Calculated properties

formula  symmetry  system  measured  method  remark  result
Sr2HfRuO6  I4/m  -  -  PBE  -  DOS within ~0.2 eV of EF 0.267 states/eV per atom; spin polarization P close to the Fermi level -98.13 %; maximum local spin moment 1.406 μ_B
AlB5N6  P3m1  -  -  r²SCAN  -  DOS within ~0.4 eV of EF 0.114 states/eV per atom
CoNiSe2  P-3m1  +2% biaxial strain in the (0001) plane  -  PET-OMat-S (machine-learned potential)  -  total energy per atom referenced to zero strain 6.335 meV per atom; direction-averaged in-plane stress σip (positive for tension) 3.300 GPa
CsNa2CuTe2  P4mm  -  -  PBEsol  -  mean atomic volume 36 A^3/atom
TiSO5  Pnma  -  -  PBE  -  calculated Eg 2.2 eV
InBi  P4/nmm  -  volume 29.88 Å³/atom (diffraction)  PBE+D3(BJ)  -  mean atomic volume 29 A^3/atom
ZrPdSe4  P2/m  -  -  rev-vdW-DF2  -  shortest Se nearest-neighbour distance 2.557 Å; distance from selenium to the furthest atom in its first coordination sphere 2.697 Å
InSb3Te6  -  isolated sheet  -  r²SCAN  doubtful  conduction band minimum below the vacuum level 4.8 eV
RhPt2Pd2Au3  P2/m  -  -  LDA  doubtful  net magnetization 0.0 μB/atom
LaAl2  Fd-3m  on the lattice of ScAl2  -  PBEsol  without LO-TO splitting  highest phonon wavenumber at q = 0 (without LO–TO splitting) 464 1/cm
Ga3AlN3P  Cm  -1% uniaxial strain along [001]  -  PBEsol  -  DOS within ~0.2 eV of EF 0.020 states/eV per atom; total energy per atom referenced to zero strain 0.821 meV per atom; stress along the uniaxial loading direction (positive for tension) -2.007 GPa
NbW2MoSe8  Pmm2  +2% uniaxial strain along [001], other dimensions held  -  GFN1-xTB (tight binding)  doubtful: the average over energy may be far from the value at the Fermi level itself, and can even change the other way  DOS within ~0.4 eV of EF 0.300 states/eV per atom
HfSeS  P-3m1  -1.5% biaxial strain in the (0001) plane  -  PBE+D3(BJ)  -  mean atomic volume 22 A^3/atom
W2MoReS8  P-6m2  +1.5% shear strain between [1-100] and [11-20]  -  r2SCAN+D3(BJ)  -  DOS within ~0.4 eV of EF 0.287 states/eV per atom; total energy per atom referenced to zero strain 0.830 meV per atom; shear component of the stress tensor 0.989 GPa
ScInBN3  C2/m  -  -  PET-OMat-S (machine-learned potential)  -  lowest optical-branch frequency at the BZ center (negative for an imaginary mode) -655.2 1/cm
Ta2SiGe  Immm  -  -  r²SCAN  -  mean atomic volume 16 A^3/atom
Y2O3  P6/mmm  started as P321  Y2O3 (cubic, Mn2O3 type, Ia-3): density 5.01 g/cm³ (X-ray cell dimensions)  PBE  -  D_calc 4.004 g/cm³; avg. NN distance rNN 2.298 Å; unit-cell parameter a 5.952 Å; c lattice constant 3.053 Å; minimum distance from Y to any other atom 2.298 Å
wurtzite SiGe  P63mc  -3.6% uniaxial strain along [0001], other dimensions held  -  MACE-MPA-0 (machine-learned potential)  -  total energy per atom referenced to zero strain 15.81 meV per atom; stress along the uniaxial loading direction (positive for tension) -6.549 GPa
Y2AuAlSe5  P3m1  -  -  LDA  -  DOS within ~0.2 eV of EF 0.144 states/eV per atom
ZrTiNbN3  I4mm  +1% biaxial strain in the (001) plane, other dimensions held  -  LDA  -  DOS within ~0.2 eV of EF 0.446 states/eV per atom
Ag5Cr2Ni5O12  C2  -  -  PBE+U  -  unit-cell parameter a 5.274 Å; b-axis length 9.728 Å; c lattice constant 10.69 Å; conventional-cell β 102.1 degrees
MoAsF  R3m  +0.75% uniaxial strain along [1-100]  -  PBE+D3(BJ)  doubtful  c lattice constant 18.01 Å
Cu2PbPAs  P4mm  at 8 GPa  -  PBE  -  mean atomic volume 19 A^3/atom
Sc6TeSe5  P3m1  -  -  optB88-vdW  without LO-TO splitting  highest phonon wavenumber at q = 0 (without LO–TO splitting) 284 1/cm